Calculated properties

Calculations on L12 NiAu3 [Pm-3m] (+3% uniaxial strain along [110]) with EAM (force field) yield a V/N of 15.7 Å³ per atom.
With SevenNet-0 (machine-learned potential), we obtain for PtNiSi2 [Pmn21, no. 31] a V/N of 13.8 Å³ per atom.
Calculations on Ga4As3N [P-43m, no. 215] with PBEsol yield a V/N of 19.3 Å³ per atom.
Calculations on La2PdZn [P4/mmm, no. 123] with PET-OMat-S (machine-learned potential) yield a V/N of 25.9 Å³ per atom.
Experiment gives CuSbS2 (Pnma) a volume of 20.70 Å³/atom (diffraction). With PBE, we obtain for CuSbS2 [C2/m] a V/N of 19.3 Å³ per atom.
Calculations on Li2TaSbO6 [R3] with PBEsol yield a V/N of 10.4 Å³ per atom.
With PBE, we obtain for NaYAsBr [R3m, no. 160] (+2% isotropic strain within the (0001) plane) a V/N of 28.8 Å³ per atom.
With PET-OMat-S (machine-learned potential), we obtain for CdZnW2O8 [P2, no. 3] (+3% isotropic strain within the (010) plane) a V/N of 12.8 Å³ per atom.